First-principles data

Measurements on C8H11N5 (P-1) find a volume of 9.57 Å³/atom (173 K, diffraction).
Q: What does r2SCAN+rVV10 give for C8H11N5 (P-1)?
A: The V/N is 9 Å³/atom.